Formula  Symmetry  Method  Result  measured
Rb$_2$PtSi$_2$  P$\bar{3}$m1, trigonal  SevenNet-l3i5+D3(BJ) (machine-learned potential)  lowest optical phonon at the zone centre (negative if imaginary) -120.4 cm⁻¹  -
bcc elemental sodium  -  PBEsol  volume 35.8 Å³ per atom  volume = 39.49 Å³/atom (293 K, diffraction)